DFT results

We ran GGA-PBE on In3GaSbP3 (space group R3m) (-0.5% biaxial strain in the (0001) plane) and found that its atomic volume is 27 Å3/atom.

When tin monocarbide (SnC) (space group P63mc) is calculated with PET-OMat-S (machine-learned potential), the atomic volume is 16 Å3/atom.

We ran GFN1-xTB (tight binding) on Al2Ga2NP3 (space group Fmm2) and found that its atomic volume is 19 Å3/atom.

We ran GGA-PBE on ordered Mg0.25Zn0.75O (space group P3m1) ((0001) biaxial strain, ε = +1.2%) and found that its atomic volume is 12 Å3/atom.

We ran optB88-vdW on Mg5ZnO6 (space group P-6m2) and found that its atomic volume is 12 Å3/atom.

We ran GGA-PBE on AlBNSb (space group Pmm2) and found that its atomic volume is 15 Å3/atom.

We ran GGA-PBEsol on CrMo2N3 (space group P-3m1) (P = 1.5 GPa) and found that its atomic volume is 9 Å3/atom.

We ran GGA-PBEsol on rock-salt carborundum and found that its atomic volume is 8 Å3/atom. In the lab, SiC (R3m) shows a volume of 10.36 Å³/atom (diffraction).

We ran MACE-MPA-0+D3(BJ) (machine-learned potential) on LaRbS2 (space group R-3m) and found that its atomic volume is 30 Å3/atom. Measurements on LaRbS2 (R-3m) find a volume of 30.54 Å³/atom (293 K, diffraction).

We ran r²SCAN on NbHfC2 (space group R-3m) and found that its atomic volume is 12 Å3/atom.

When NiMgH2 (space group P4/mmm) ((001) biaxial strain, ε = +3%) is calculated with GGA-PBEsol, the atomic volume is 9 Å3/atom.

When Zn2SiO4 (space group I-42d) (+3.6% uniaxial strain along [001]) is calculated with rigid-ion Morse (force field), the atomic volume is 11 Å3/atom. In experiments on unstrained Zn2SiO4 (R-3), the volume is 12.46 Å³/atom (diffraction).

When CrMnSi2 (space group P21) (+3% uniaxial strain along [010]) is calculated with SevenNet-l3i5 (machine-learned potential), the atomic volume is 12 Å3/atom.

We ran LDA on LaSb2As3 (space group P-6m2) and found that its atomic volume is 25 Å3/atom.

We ran r²SCAN on face-centered cubic ruthenium metal and found that its atomic volume is 14 Å3/atom. Experimentally, Ru (P63/mmc) has a volume of 13.55 Å³/atom (diffraction).

When BaSrTi2O6 (space group Fm-3m) (-2.4% biaxial strain in the (110) plane) is calculated with rigid-ion Morse (force field), the atomic volume is 12 Å3/atom.